We ran DFT-r2SCAN on La4NiAu [P2_1/m] and found that its atomic volume is 30.1 Å^3/atom. When ZnMn3F8 [C222] is calculated with r2SCAN+U, the atomic volume is 14.6 Å^3/atom. We ran DFT-r2SCAN on YPtSi [I4_1md] and found that its atomic volume is 20.0 Å^3/atom. When Sc6Pd5Al [Cmmm] is calculated with DFT-r2SCAN, the atomic volume is 18.2 Å^3/atom. We ran DFT-r2SCAN on Y2O3 [Pbca] and found that its atomic volume is 14.3 Å^3/atom. Experimentally, Y2O3 (Ia-3) has a volume of 15.07 Å³/atom (298 K, diffraction). When NiSe [P42/mnm] is calculated with DFT-r2SCAN, the atomic volume is 18.8 Å^3/atom. Experimentally, NiSe (P63/mmc) has a volume of 15.51 Å³/atom (diffraction). We ran DFT-r2SCAN on Cs4PaO2(CO3)3 [C2/c] and found that its atomic volume is 19.2 Å^3/atom. We ran r2SCAN+U on CsFeCr2O8 [P-3] and found that its atomic volume is 16.7 Å^3/atom. We ran DFT-r2SCAN on Er2P3N7 [P-421m] and found that its atomic volume is 11.1 Å^3/atom. We ran DFT-r2SCAN on Zr3TaN2 [Cmcm] and found that its atomic volume is 15.3 Å^3/atom. We ran r2SCAN+rVV10 on K2Ag2ThTe4 [C2/m] and found that its atomic volume is 32.3 Å^3/atom. We ran r2SCAN+U on Fr3PuO4(OH)2·3H2O [C2/c] and found that its atomic volume is 14.4 Å^3/atom. When MgPd6Cu [P4/mmm] is calculated with DFT-r2SCAN, the atomic volume is 14.7 Å^3/atom. When AlPO4 [C2/c] is calculated with DFT-r2SCAN, the atomic volume is 22.9 Å^3/atom. In the lab, it shows a volume of 22.51 Å³/atom (diffraction). When C6H8O6 [P2_1] is calculated with r2SCAN+rVV10, the atomic volume is 7.8 Å^3/atom. In the lab, it shows a volume of 8.22 Å³/atom (150 K, diffraction). When LiPuF4 [I4_1/a] is calculated with DFT-r2SCAN, the atomic volume is 13.2 Å^3/atom. We ran DFT-r2SCAN on CaCuAg [P-6m2] and found that its atomic volume is 21.4 Å^3/atom. When SrCaNi8Sn4 [I422] is calculated with DFT-r2SCAN, the atomic volume is 16.6 Å^3/atom. We ran r2SCAN+rVV10 on La3CSb [Pm-3m] and found that its atomic volume is 27.6 Å^3/atom. We ran DFT-r2SCAN on RbH3P2O6 [P-1] and found that its atomic volume is 13.3 Å^3/atom. We ran DFT-r2SCAN on Ni7ZnP2 [I4/mmm] and found that its atomic volume is 11.4 Å^3/atom. When Y3Cu2In [P4/mmm] is calculated with DFT-r2SCAN, the atomic volume is 22.7 Å^3/atom. When MgNi9Ge2 [P4/mmm] is calculated with DFT-r2SCAN, the atomic volume is 11.3 Å^3/atom. We ran DFT-r2SCAN on Co2GaGe2 [P-3m1] and found that its atomic volume is 13.4 Å^3/atom. When Na3Mn2Te4 [C2/c] is calculated with r2SCAN+rVV10, the atomic volume is 29.2 Å^3/atom. We ran r2SCAN+rVV10 on C3H5N5O3Zn [Cc] and found that its atomic volume is 9.4 Å^3/atom. Experimentally, it has a volume of 9.62 Å³/atom (296 K, diffraction). We ran r2SCAN+rVV10 on CsSrPrBr6 [P-31c] and found that its atomic volume is 42.7 Å^3/atom. We ran r2SCAN+U+rVV10 on KNaCo2Cl6 [C2/c] and found that its atomic volume is 27.4 Å^3/atom. When C4H14O8P2Zn [C2/c] is calculated with r2SCAN+rVV10, the atomic volume is 9.4 Å^3/atom. Experimentally, it has a volume of 9.91 Å³/atom (150 K, diffraction). We ran DFT-r2SCAN on Rh5Ga2P [Pbam] and found that its atomic volume is 13.5 Å^3/atom. We ran DFT-r2SCAN on MgAl2O4 [Imma] and found that its atomic volume is 9.3 Å^3/atom. In experiments on MgAl2O4 (Fd-3m), the volume is 9.87 Å³/atom (diffraction). We ran DFT-r2SCAN on CaY3S4 [Pmmm] and found that its atomic volume is 21.5 Å^3/atom.